Calculated properties

* ordered Si0.5Ge0.2Sn0.3 [Cm, no. 8], +1% (001) biaxial strain: DFT-LDA volume 23.7 Å³ per atom
* In2GaP2As [P3m1]: DFT (PBEsol) calculated smallest direct gap 0.355 eV
* Bi2YScO6 [P3m1, no. 156]: DFT (PBE) formation energy -2.25 eV per atom
* CoCu3 [R-3m, no. 166]: PET-OMat-S (machine-learned potential) (remark: without LO-TO splitting) highest zone-center phonon 262 cm⁻¹
* Ga3P2As [Cc, no. 9], -2% (001) biaxial strain: HSE06@PBE calculated smallest direct gap 2.396 eV
* RuNiGe2 [P4/mmm], +1.5% biaxial strain in the (001) plane: WC density of states within about 0.2 eV of the Fermi level 0.609 states/eV per atom
* MgZn5Se3Te3 [P3m1]: DFT (PBEsol) bulk modulus 52 GPa
* Sr2PdCdO4 [P4/mmm, no. 123]: SevenNet-0 (machine-learned potential) volume 18.6 Å³ per atom
* W3S5Se, sheet, uniaxial strain of +2.25% parallel to the shortest primitive vector, no Poisson relaxation: DFT (r2SCAN) (remark: doubtful) ionization energy 5.58 eV
* Mg2HfZrO6 [P4/mmm, no. 123]: DFT (PBE) volume 13.7 Å³ per atom
* ordered Zr0.25Ti0.75N [Cmmm, no. 65]: LAK density of states within about 0.2 eV of the Fermi level 0.410 states/eV per atom
* WNbS4 [P-6m2, no. 187], under 1.5 GPa: rev-vdW-DF2 lattice constant a 3.230 Å, lattice constant c 12.00 Å, density 6.207 g/cm³, mean distance to the nearest neighbour 2.439 Å, mean distance from the Nb site to its 6 nearest neighbours 2.454 Å
* Cr9FeSi6 [I4/m, no. 87]: DFT (PBE) lattice constant a 5.968 Å, lattice constant c 10.90 Å
* HfZrO4 [P-4m2], at 4 GPa: DFT (r2SCAN) electron effective mass 0.87 electron masses
* NiAs-type MoN [P6_3/mmc, no. 194]: DFT (PBEsol) volume 9.9 Å³ per atom; vs observed: MoN (P63mc): volume = 10.01 Å³/atom (diffraction)
* RhAl3 [P-6m2, no. 187]: DFT (PBEsol) volume 15.2 Å³ per atom